[DFT (PBEsol)] LaAu (Cmcm), -0.5% biaxial strain in the (001) plane: calculated band gap = 0.00 eV
[r2SCAN+rVV10] NbFeBi (F-43m), on the lattice of NbFeSb: calculated band gap = 0.88 eV
[PBE0@PBE] Ga4AlSb5 (I-4, no. 82): calculated band gap = 1.53 eV; vs lab value: Al0.2Ga0.8Sb (alloy, F-43m): band gap 0.94 eV (300 K, cast ingot, p-type 8.6e17 to 2.8e18 cm-3, optical)
[PBE+D3(BJ)] CdI2-type TiTe2, +2% biaxial strain in the (0001) plane: calculated band gap = 0.00 eV; vs lab value: unstrained TiTe2 (P-3m1): band gap 0 eV (metallic, no gap)
[HSE06@PBE] alpha-Si3N4: calculated band gap = 6.10 eV; vs lab value: optical gap 5.6 eV (powder, diffuse reflectance edge)
[hybrid DFT (HSE06)] wurtzite GaN: calculated band gap = 2.95 eV; vs lab value: band gap 3.44 eV (2H, direct)
[hybrid DFT (HSE06)] GeSe, sheet, -1.5% biaxial strain in its plane: calculated band gap = 1.35 eV
[PBE0] HgZnNCl (P3m1, no. 156): calculated band gap = 0.00 eV